Simulation summary

## LiMg7V15AsO32 (P1)
r2SCAN+U results
max. atomic moment: 1.93 μB
μ_0M_s: 0.02 T
min(E_non-FM) − E_FM: -33 meV per magnetic atom

## Ir3 Mn2 Pd2 (I4/mmm)
r²SCAN results
max. atomic moment: 3.87 μB
μ_0M_s: 0.00 T
abs(P(E_F)): 0.00 %
min(E_non-FM) − E_FM: -203 meV per magnetic atom

## Ni6 O9 W1 (R-3)
r2SCAN+U results
max. atomic moment: 1.66 μB
μ_0M_s: 0.00 T
min(E_non-FM) − E_FM: -56 meV per magnetic atom

## Pd27 Rh3 Y10 (I4/m)
r²SCAN results
max. atomic moment: 0.47 μB
μ_0M_s: 0.03 T
abs(P(E_F)): 21 %
min(E_non-FM) − E_FM: 5 meV per magnetic atom

## Ca6 Rb2 Sr1 (P-3m1)
r2SCAN+rVV10 results
remark: the magnetic order is undecided
max. atomic moment: 0.05 μB
μ_0M_s: 0.00 T
abs(P(E_F)): 0.00 %
min(E_non-FM) − E_FM: -3 meV per magnetic atom

## Ti2GeSe (Pmma)
r2SCAN+rVV10 results
max. atomic moment: 0.74 μB
μ_0M_s: 0.00 T
abs(P(E_F)): 0.00 %
min(E_non-FM) − E_FM: -41 meV per magnetic atom

## Au6 Li1 Ni1 (Pmmm)
r²SCAN results
remark: the magnetic order is undecided
max. atomic moment: 0.86 μB
μ_0M_s: 0.02 T
abs(P(E_F)): 2 %
min(E_non-FM) − E_FM: -16 meV per magnetic atom

## MnRhSb (P4/nmm)
r²SCAN results
remark: the magnetic order is undecided
max. atomic moment: 4.12 μB
μ_0M_s: 0.00 T
abs(P(E_F)): 0.00 %
min(E_non-FM) − E_FM: -1 meV per magnetic atom
observed: MnRhSb (C1_b half-Heusler, F-43m): saturation moment per atom = 1.21 μB

## C1 Hf1 Nb1 (P3m1)
r²SCAN results
remark: the magnetic order is undecided
max. atomic moment: 0.12 μB
μ_0M_s: 0.15 T
abs(P(E_F)): 32 %

## As2 Co3 Sb1 (Pnma)
r2SCAN+rVV10 results
max. atomic moment: 0.59 μB
μ_0M_s: 0.15 T
abs(P(E_F)): 37 %
min(E_non-FM) − E_FM: 7 meV per magnetic atom

## Al1 Cr1 O3 (R32)
r²SCAN results
max. atomic moment: 2.37 μB
μ_0M_s: 0.00 T
min(E_non-FM) − E_FM: -47 meV per magnetic atom

## ordered RbMg0.5Zn0.5MnAs2 (C222)
r²SCAN results
max. atomic moment: 3.95 μB
μ_0M_s: 0.36 T
abs(P(E_F)): 100 %
min(E_non-FM) − E_FM: 31 meV per magnetic atom

## low-temperature 4H-strontium manganite
r2SCAN+U results
max. atomic moment: 2.51 μB
μ_0M_s: 0.00 T
min(E_non-FM) − E_FM: -59 meV per magnetic atom
observed: ordered moment = 2.27 μB (for Mn, at a low temperature, by neutron diffraction, on a powder)

## Li1 Ni1 O8 P2 Ti1 (P21/m)
r2SCAN+U results
max. atomic moment: 1.70 μB
μ_0M_s: 0.00 T
min(E_non-FM) − E_FM: -18.6 meV per magnetic atom

## lanthanum pentanickel (P6/mmm)
LDA results
max. atomic moment: 0.08 μB
μ_0M_s: 0.04 T
abs(P(E_F)): 3 %

## Gd1 Rh3 (R-3m)
r²SCAN results
max. atomic moment: 7.08 μB
μ_0M_s: 1.16 T
abs(P(E_F)): 8 %
min(E_non-FM) − E_FM: 7 meV per magnetic atom